Computed values

rev-vdW-DF2 gives α-stannous oxide an elastic stiffness c33 of 32.93 GPa, an elastic stiffness c44 of 27.41 GPa and a ν (Hill average) of 0.243.
Tersoff (force field) predicts that SiGe [Pmma] (+3% biaxial strain in the (010) plane, other dimensions held) has an energy relative to the unstrained structure of 23.81 meV per atom and an average in-plane stress (σxx + σyy)/2 (tensile > 0) of 5.599 GPa.
PBEsol predicts that cubic BZO [Pm-3m] (at the lattice parameters of SrZrO3) has an average nearest-neighbour interatomic distance of 2.236 Å and an average Ba-site bond length (12 nearest neighbors) of 2.921 Å.
PBE gives Sr2ZrSnO6 [P4/mcc] a theoretical density of 5.713 g/cc, an average nearest-neighbour interatomic distance of 2.197 Å, a lattice parameter along the a axis of 5.776 Å and a unit-cell parameter c of 8.384 Å.
PBEsol gives rock-salt InN [Fm-3m] (at 12 GPa) a lattice parameter along the a axis of 4.552 Å, a theoretical density of 9.070 g/cc, an average nearest-neighbour interatomic distance of 2.276 Å, a shortest N nearest-neighbour distance of 2.276 Å, a maximum first-shell bond length around nitrogen of 2.276 Å and a relative change in volume ΔV/V0 of -5.611 %. In the lab, InN (P63mc) at ambient pressure shows a density of 6.81 g/cm³ (298 K).
vdW-DF2 gives Au5Cu3Sn8 [P2/m] a volume per atom of 26.1 Å³ per atom.
PBEsol gives Ca2AlTaO6 [P4/mmm] (remark: doubtful: it includes the strain energy of another functional's geometry) a formation enthalpy of -3.04 eV per atom.
PBE predicts that InNiO3 [P4mm] (on the lattice of BiNiO3) has an average DOS within approximately ±0.2 eV of the Fermi level of 0.370 states/eV per atom.
r2SCAN gives LiLaW2Se8 [I-4] a hole effective mass (harmonic mean over directions) of 1.023 mₑ.
LDA gives AgCd [Pm-3m] a volume per atom of 17.5 Å³ per atom. Measurements on it find a volume of 18.46 Å³/atom (diffraction).
PET-OMAD-S (machine-learned potential) predicts that HfWO5 [I4mm] (5 GPa) has a volume per atom of 18.5 Å³ per atom.
PBE predicts that Zn3Si2GeN6 [P31m] (-0.8% uniaxial strain parallel to [11-20]) has an energy relative to the unstrained structure of 0.516 meV per atom and a stress along the uniaxial loading direction (positive for tension) of -1.796 GPa.
HSE06@PBE predicts that GeSiO4 [C2221] (+2% uniaxial strain along [001], other dimensions held) has a calculated energy band gap of 6.32 eV.
PET-OMat-S (machine-learned potential) gives ordered CdS0.5Se0.5 [R-3m] a volume per atom of 22.3 Å³ per atom.
PBE+D3(BJ) gives β-BiI [C2/m] (+3% uniaxial strain along [100]) a maximum first-shell bond length around bismuth of 3.128 Å and a mean lateral strain ε_lat of -0.910 %.
r2SCAN predicts that ordered NiBiS1.5Se1.5 [R3] has an average DOS within approximately ±0.2 eV of the Fermi level of 0.647 states/eV per atom.
rVV10 gives germanium monotelluride (GeTe) [Pnma] a Hill shear modulus of 22.42 GPa, a polycrystalline Young's modulus (Hill) of 52.89 GPa, a relative total energy (R3m phase taken as zero) of 20.48 meV per atom and a ν (Hill average) of 0.179. When GeTe (R3m) is measured, the shear modulus is 20 GPa (resonant ultrasound spectroscopy at room temperature), the Young's modulus is 50.9 GPa (resonant ultrasound spectroscopy at room temperature) and the Poisson's ratio is 0.27 (resonant ultrasound spectroscopy at room temperature).
rigid-ion Morse (force field) predicts that ordered Mg0.5Zn0.5GeO3 [R3] has an elastic stiffness c44 of 59.95 GPa, a ν (Hill average) of 0.295, a longitudinal sound velocity vl (polycrystalline) of 7.432 km s⁻¹, a transverse wave speed cT in a polycrystalline solid of 4.004 km s⁻¹ and a Debye temperature (elastic) of 621.3 K.
PBEsol predicts that ordered Sn0.1Ge0.1Si0.8 [R3m] (+1.5% isotropic strain within the (0001) plane) has a volume per atom of 22.1 Å³ per atom.
LDA predicts that YGa2N3 [P-3m1] (on the lattice of YSc2N3) has a lowest q = 0 optical phonon frequency ν_opt (minus sign if imaginary) of -245.9 1/cm.
RPBE predicts that TiTaC2 [R-3m] has an average DOS within approximately ±0.2 eV of the Fermi level of 0.293 states/eV per atom and an average Fermi velocity of 6.860 10⁵ m/s.
PBE predicts that HfCoGe [Pnma] has a volume per atom of 15.2 Å³ per atom.
PBEsol predicts that TiSi2C3 [P3m1] (15 GPa) has a relative change in volume ΔV/V0 of -7.160 %.
PBEsol predicts that ordered Zr0.5Ti0.5H [Pmmm] has a lattice parameter along the a axis of 3.023 Å, a cell parameter along the b axis of 3.099 Å, a unit-cell parameter c of 4.765 Å, a theoretical density of 5.250 g/cc, an average nearest-neighbour interatomic distance of 1.904 Å and a shortest Zr nearest-neighbour distance of 2.013 Å.